Calculated properties

| Compound | Space group | Case | Method | Remark | Result | lab value |
|---|---|---|---|---|---|---|
| Mo$_2$AsP | Pmc2$_1$ | (010) surface, 6.4 Å thin film | PET-OMat-S (machine-learned potential) | - | surface energy γ 2.06 J/m² | - |
| Nb$_2$Ti$_2$CN$_3$ | Cmmm | neutral Ti monovacancy (V$_\text{Ti}$), 32-site supercell | PBEsol | - | average outward displacement of the defect's nearest neighbors 0.053 Å; maximum change in position of a host atom 0.136 Å | - |
| AgCu$_2$ | P-3m1 | (10-10) surface, 9.3 Å thin film | r2SCAN | - | surface energy γ 1.20 J/m² | - |
| MoW$_2$S$_6$ | - | neutral Mo monovacancy (V$_\text{Mo}$) in a sheet, 36-site supercell | PBE | - | CBM depth below vacuum 5.26 eV | - |
| ZnAl$_2$ | P-3m1 | - | PBEsol | - | a 2.841 Å; c-axis length 13.37 Å | - |
| rutile VO$_2$ | P4$_2$/mnm | (001) surface, 5.4 Å thin film | LDA | - | electronic DOS in a window of about ±0.2 eV centered on the Fermi energy 0.674 states/eV per atom | - |
| TiVTe$_4$ | P2/m | - | PBE+D3(BJ) | - | atomic volume 24.4 A^3/atom | - |
| BiSbBr6 | C2 | sheet, 2 layers | vdW-DF-cx | - | cleavage energy E$_{cl}$ 0.21 J/m² | - |
| Ga$_4$Sb$_3$As | P-43m | - | PBEsol | - | longitudinal sound speed in the polycrystalline material 4.230 km s⁻¹; polycrystalline transverse sound velocity 2.437 km s⁻¹; Debye temperature derived from elastic moduli 268.4 K | - |
| Al$_3$GaP$_4$ | P-43m | neutral P-on-Ga antisite (P$_\text{Ga}$), 32-site supercell | HSE06@PBE | - | calculated maximum bandgap in the neighbourhood of the Fermi energy 1.068 eV; calculated energy separation between the highest filled and lowest empty states 0.578 eV | - |
| AgTaO$_3$ | R-3c | (11-20) surface, 10.9 Å thin film | LDA | - | CBM depth below vacuum 4.26 eV | - |
| Ag2PdSn | P3m1 | (11-20) surface, 9.2 Å film | PET-OMAD-S (machine-learned potential) | - | surface energy γ 0.71 J/m² | - |
| C$_4$Si | R-3m | (10-11) surface, 7.1 Å thin film | non-SCC DFTB+LJ (tight binding) | - | calculated E$_{gap}$ 0.00 eV | - |
| NbSnS4 | P2/m | sheet, 2 layers | PBE+D3(BJ) | - | electronic DOS in a window of about ±0.2 eV centered on the Fermi energy 0.423 states/eV per atom | - |
| zinc-blende ZnS | F-43m | (110) surface, 11.6 Å thin film | LDA | - | calculated E$_{gap}$ 2.21 eV | bulk ZnS (β, F-43m): band gap 3.54 eV (300 K) |
| Pb$_5$S$_3$Te$_2$ | R-3m | (11-20) surface, 8.6 Å thin film | PBEsol | - | surface energy γ 0.34 J/m² | - |
| Hf2TiNbO8 | I-4m2 | - | PBE | doubtful | electronic DOS in a window of about ±0.4 eV centered on the Fermi energy 0.323 states/eV per atom; degree of spin polarisation around E$_F$ 92.49 % | - |
| ScAgP2S6 | P-31c | - | PBE+D3(BJ) | - | atomic volume 20.5 A^3/atom | volume 21.28 Å³/atom (diffraction) |
| rhombohedral Sb2SSeTe | R3m, no. 160 | - | PBE+D3(BJ) | - | frequency of the lowest Γ-point optical mode (negative values denote imaginary frequencies) 49.85 cm-1 | - |
| YSc$_2$In$_2$N$_5$ | C2/m | neutral In-on-Sc antisite (In$_\text{Sc}$), 30-site supercell | HSE06 | - | calculated maximum bandgap in the neighbourhood of the Fermi energy 2.958 eV; calculated energy separation between the highest filled and lowest empty states 2.958 eV | - |
| half-Heusler LiCdAs | F-43m | - | HSE06 | - | calculated E$_{gap}$ 0.60 eV | - |
| Hf$_3$ZrO$_8$ | Pmm2 | Ta-on-Hf substitution (Ta$_\text{Hf}$) (site 2 of 2), 1-in-6 replacement | PBE | - | net spin magnetization integrated over the cell 0.983 Bohr magnetons; maximum atom-resolved spin moment 0.660 Bohr magnetons | - |
| GaAlNAs | P3m1 | neutral N vacancy (next to 4 Al), 32-atom cell | PBEsol | - | electronic DOS in a window of about ±0.4 eV centered on the Fermi energy 0.181 states/eV per atom | - |
| TlAuP2 | R3m | (11-20) surface, 6.1 Å film | PET-MAD-S 1.6 (machine-learned potential) | - | surface energy γ 0.31 J/m² | - |